Calculated properties

GGA-PBEsol run on trigonal In6N2P3As in P3m1, no. 156, C-for-N substitution (CN) (site 2 of 2), 1 out of 8 (remark: doubtful: the moment doesn't fit the electron count, so bands are partly filled on this k-mesh) finished: total magnetic moment per cell = 0.509 μ_B, largest local magnetic moment (spin contribution) = 0.065 μ_B
HSE run on orthorhombic TiBa2S3Se in Immm, no. 71, (010) surface, film thickness 12.2 Å finished: calculated minimum direct band gap = 1.054 eV
r²SCAN+rVV10 run on Ca2CdSb2 in Pnma, (100) surface, 10.7 Å film (remark: doubtful: it includes the strain energy of another functional's geometry) finished: surface formation energy = 0.6 J m⁻²
r²SCAN run on cubic Sn3Y4 in I-43d, no. 220, neutral Y vacancy (VY), supercell size: 28 atoms finished: average outward breathing displacement of the defect's nearest neighbours = -0.055 Å, displacement d_max of the most displaced host atom = 0.341 Å
TASK run on KGdS2 in R-3m, N substituting for S, 12.5% N finished: total magnetic moment per cell = 27 μ_B, largest local magnetic moment (spin contribution) = 6.762 μ_B
HSE run on PuBi in Fm-3m (remark: not the ground state) finished: total magnetic moment per atom = 2.6 Bohr magnetons per atom
PBEsol+D3(BJ) run on hexagonal GaMg3 in P-6m2, no. 187, neutral H interstitial (H_{i}), Mg-rich environment, 48 atoms per supercell (remark: doubtful: it includes the strain energy of another functional's geometry) finished: energy of formation = 0.0 eV
r²SCAN+D3(BJ)-ATM run on tetragonal Pd2V3 in I4/mmm, no. 139, neutral O interstitial (O_{i}), supercell size: 25 atoms finished: electronic density of states near the Fermi level (within about 0.4 eV) = 0.811 states/eV per atom
r²SCAN run on Ta5Mo4 in I4/mmm, (100) surface, 14.5 Å film finished: electron work function = 4.0 eV
PBE0 run on cubic RuBa2H6 in Fm-3m, no. 225 finished: calculated largest Eg near the Fermi energy = 3.947 eV, calculated E_gap (HOMO-LUMO) = 3.947 eV
r²SCAN run on orthorhombic Zn2CoMn in Pmmm, no. 47 finished: total magnetic moment per atom = 1.2 Bohr magnetons per atom
r²SCAN run on tetragonal SnCdRb2Te4 in I-42m, no. 121, (100) surface, film thickness 8.8 Å finished: valence band maximum below the vacuum level = 5.6 eV
GGA-PBEsol run on triclinic ZrHf5B3N2 in P1, no. 1 finished: electronic density of states near the Fermi level (within about 0.4 eV) = 0.399 states/eV per atom, alloy formation enthalpy from the C2/m parent compounds Zr6B3N2 and Hf6B3N2 = 0.272 meV per atom
PET-MAD-S 1.6 (machine-learned potential) run on MgTi4N5 in Immm, (010) surface, 6.3 Å film finished: surface formation energy = 1.4 J m⁻²
HSE run on cubic InNb6Ta in Pm-3, no. 200, Ag-for-In substitution (AgIn), 1 out of 4 finished: electronic density of states near the Fermi level (within about 0.4 eV) = 0.837 states/eV per atom
r²SCAN+SOC run on La2Pd2Sn in P4/mbm finished: E_f = -1.0 eV/atom
GGA-PBEsol run on double perovskite NiMnSm2O6 finished: lattice constant a = 5.320 Å, b = 5.373 Å, lattice constant c = 9.236 Å; vs observed: a = 5.356, b = 5.539, c = 7.617 Å (monoclinic double perovskite, 300 K, powder XRD Rietveld, on the paper's own axes)
GGA-PBEsol run on monoclinic AlCsSe2 in C2/c, no. 15 finished: hole conductivity effective mass (directional harmonic mean) = 1.336 m₀, VRH shear modulus G = 7.46 GPa, Young's modulus E in the Hill approximation = 19.17 GPa, ν_VRH = 0.284, aggregate compressional wave velocity VP = 2.495 km s⁻¹
r²SCAN run on ScNi2 in Fd-3m finished: lattice constant a = 6.848 Å; vs observed: a = 6.906 Å (diffraction)
r²SCAN run on SrPdSn in P-62m finished: ρ = 7.062 g/cm³, mean NN distance = 2.983 Å, lattice constant a = 7.634 Å, lattice constant c = 4.371 Å, average nearest-neighbor distance around Sn (CN = 6) = 3.013 Å
SCAN+rVV10 run on hexagonal LuKO2 in P6_3/mmc, no. 194, neutral Lu vacancy (VLu), 32-atom host supercell, chemical potentials taken from the elemental phases (remark: doubtful: it includes the strain energy of another functional's geometry) finished: energy of formation = 13.2 eV
r²SCAN run on monoclinic Ti5MgN6 in C2/m, no. 12, Bi-for-Ti substitution (BiTi) (site 1 of 3), 1 out of 15 finished: energy of substitution = 9.4 eV
GGA-PBEsol run on tetragonal Pt2RuNb in P4/mmm, no. 123, Mo-for-Ru substitution (MoRu), 1 out of 8 finished: lattice constant a = 3.848 Å, lattice constant c = 4.040 Å, avg. dopant–NN distance (12 neighbors) = 2.772 Å, ΔV/V (per-atom volumes) = 0.362 %
HSE run on alpha-PbO2-type MnF2, neutral F vacancy (VF), supercell size: 24 atoms finished: average outward breathing displacement of the defect's nearest neighbours = -0.084 Å, displacement d_max of the most displaced host atom = 0.158 Å